{"formula": "RbSbF6", "sg": "R-3", "case": "under biaxial strain of +2.4% in the (10-10) plane", "xc": "DFT (PBEsol)", "theoretical Eg^dir [eV]": 4.975}
{"formula": "GaBP2", "sg": "P3m1", "case": "+1.6% (0001) biaxial strain, out-of-plane dimension fixed", "xc": "HSE06@PBE", "theoretical Eg^dir [eV]": 1.687}
{"formula": "ordered Ga0.5Al0.5As", "sg": "P-4m2", "case": "under biaxial strain of -4.5% in the (001) plane", "xc": "GW (G0W0 from PBE)", "theoretical Eg^dir [eV]": 1.971}
{"formula": "Janus SnSSe", "sg": "P3m1", "case": "at p = 1 GPa", "xc": "PBE+D3", "theoretical Eg^dir [eV]": 1.078}
{"formula": "NaYF4", "sg": "R-3m", "case": "at p = 5 GPa", "xc": "PBE0@PBE", "theoretical Eg^dir [eV]": 10.33}
{"formula": "tetragonal LiInO2", "case": "+3% (001) biaxial strain, out-of-plane dimension fixed", "xc": "HSE06@PBE", "theoretical Eg^dir [eV]": 3.722}
{"formula": "ZnWO4", "sg": "P2/c", "xc": "mBJ", "theoretical Eg^dir [eV]": 4.004}
{"formula": "YInAlN3", "sg": "I4mm", "xc": "PBE0", "theoretical Eg^dir [eV]": 2.547}
{"formula": "Cs2ScInF6", "sg": "Fm-3m", "xc": "HSE06 hybrid DFT", "theoretical Eg^dir [eV]": 5.405}
{"formula": "CaTiO3", "sg": "P4mm", "case": "lattice parameters set to PbTiO3 values", "xc": "GW (G0W0 from PBE)", "theoretical Eg^dir [eV]": 4.915, "lab value": "unstrained CaTiO3 (orthorhombic perovskite, Pnma): smallest direct gap = 3.5 eV (Gamma-Gamma, approximate)"}
{"formula": "CdSnO3", "sg": "C2/m", "xc": "DFT (PBEsol)", "remark": "doubtful", "theoretical Eg^dir [eV]": 0.858, "lab value": "CdSnO3 (Pnma): band gap = 3.0 eV (powder)"}
{"formula": "SnGeSeTe", "sg": "Amm2", "xc": "DFT (PBE)", "theoretical Eg^dir [eV]": 0.186}
{"formula": "TaVO5", "sg": "Pmm2", "case": "[010]–[001] shear strain: +3%", "xc": "DFT-LDA", "theoretical Eg^dir [eV]": 1.179}
{"formula": "Tl3AsSe2S", "sg": "Cm", "xc": "DFT-LDA", "theoretical Eg^dir [eV]": 0.205}
{"formula": "Li5SbO5", "sg": "C2/m", "xc": "RPBE", "theoretical Eg^dir [eV]": 3.355}
{"formula": "TiPtS4", "sg": "P2/m", "xc": "r2SCAN meta-GGA", "theoretical Eg^dir [eV]": 0.539}